Calculated properties

PtO2, sheet by GGA-PBE → a-axis lattice constant 3.152 angstrom, average distance from each atom to its closest neighbor 2.051 angstrom, out-of-plane distance between the outermost atoms 1.891 angstrom
orthorhombic Pd₂NiGa (space group Pmm2) by LDA → density of states within about 0.2 eV of the Fermi energy 0.731 states/eV per atom, avg. Fermi velocity vF 2.804 10⁵ m/s
orthorhombic RuPd₂Ni₃Si₃ (space group Amm2) by PET-OMat-S (machine-learned potential) → shear modulus (VRH average) 71.07 GPa, Young's modulus E in the Hill approximation 190.3 GPa, Poisson's ratio (Voigt–Reuss–Hill average) 0.339, polycrystalline longitudinal sound velocity 5.883 km s⁻¹, polycrystalline transverse sound velocity 2.903 km s⁻¹, elastic-constant Debye temperature TD 417.4 K
orthorhombic Sr₂PtO₂S₂ (space group Imm2) by vdW-DF-C09 → enthalpy of formation -1.70 eV per atom
hexagonal Ta₂NbV₃N₆ (space group P-6), ε_biax = +1% in the (0001) plane by vdW-DF-C09 (remark: doubtful: the average over energy may be far from the value at the Fermi level itself, and can even change the other way) → density of states within about 0.4 eV of the Fermi energy 0.239 states/eV per atom
LuPt4P2 (space group P42/mnm) by GGA-PBEsol → ρ 15.28 g/cm^3, average distance from each atom to its closest neighbor 2.413 angstrom, a-axis lattice constant 7.879 angstrom, cell length c 3.560 angstrom, average distance from the Pt site to its 9 nearest neighbors 2.737 angstrom
hetaerolite (zinc manganite) by GGA-PBEsol (remark: not the ground state) → largest local spin magnetic moment μ_spin 3.617 μB
fcc gold by PBE+D3 → compression modulus 159 GPa [expt.: bulk modulus 173.2 GPa (300 K)]
monoclinic TiPdS₄ (space group P2/m), cell parameters taken from HfPdS₄ by rVV10 → compression modulus 25 GPa
monoclinic Sn₃Ge₃N₈ (space group Pm), ε_biax = -1.5% in the (001) plane by GGA-PBEsol → theoretical minimum direct energy gap 0.693 eV
orthorhombic Sr₂TiSnO₆ (space group Amm2) by GGA-PBEsol (remark: doubtful) → theoretical band gap 2.41 eV
In6PAs3Sb2 (space group P3m1), -2.4% biaxial strain in the (0001) plane by PET-MAD-S 1.6 (machine-learned potential) → strain energy Es 11.11 meV per atom, mean in-plane stress (negative in compression) -2.554 GPa
orthorhombic Ge₂SSe (space group Pmn2₁) by r2SCAN+rVV10 (remark: without LO-TO splitting) → highest phonon wavenumber at q = 0 (without LO–TO splitting) 316 cm⁻¹
hexagonal TaNbVN₃ (space group P-6), ε_biax = -1.5% in the (0001) plane by GGA-PBE → a-axis lattice constant 5.056 angstrom, cell length c 2.862 angstrom, ρ 9.614 g/cm^3, average distance from each atom to its closest neighbor 2.044 angstrom, distance from vanadium to the closest atom in its first coordination shell 2.086 angstrom, distance from V to its farthest first-shell neighbor 2.086 angstrom
GaBCO, sheet by GGA-PBEsol → frequency of the lowest Γ-point optical mode (negative values denote imaginary frequencies) 119.5 cm⁻¹
rhombohedral Sn₂SeTe (space group R-3m), +1.5% uniaxial strain parallel to [1-100] by PET-OMat-S (machine-learned potential) → atomic volume 30.3 Å³/atom
orthorhombic SrLuCuS₃ (space group Cmcm), ε_biax = +1.5% in the (001) plane by GGA-PBE → theoretical minimum direct energy gap 1.564 eV
Cs2YAsSe (space group P-6m2), +2.4% uniaxial strain along [11-20] by GGA-PBEsol → theoretical band gap 0.00 eV
TiSnS₄, sheet, isotropic in-plane strain of +1.2% by GGA-PBEsol → VBM depth below vacuum 6.42 eV
TiRh3 (space group Pm-3m), on the lattice of TiPd3 by GGA-PBE → density of states within about 0.2 eV of the Fermi energy 0.935 states/eV per atom, avg. Fermi velocity vF 3.969 10⁵ m/s
tetragonal HfTi₃O₈ (space group P-4m2) by MACE-MPA-0 (machine-learned potential) → atomic volume 12.4 Å³/atom
trigonal PtPdSi (space group P3m1) by MACE-MPA-0 (machine-learned potential) → frequency of the lowest Γ-point optical mode (negative values denote imaginary frequencies) 92.09 cm⁻¹
trigonal AgSbSeTe (space group P3m1) by SevenNet-l3i5 (machine-learned potential) → atomic volume 27.0 Å³/atom
anti-Ruddlesden–Popper Ca₄Bi₂O, +1.5% uniaxial strain parallel to [001] by GGA-PBEsol → a-axis lattice constant 4.685 angstrom, cell length c 16.61 angstrom, ρ 5.415 g/cm^3, average distance from each atom to its closest neighbor 2.709 angstrom, distance from bismuth to the closest atom in its first coordination shell 3.253 angstrom, distance from Bi to its farthest first-shell neighbor 3.334 angstrom [expt.: unstrained Ca4Bi2O (I4/mmm): a = 4.719 Å]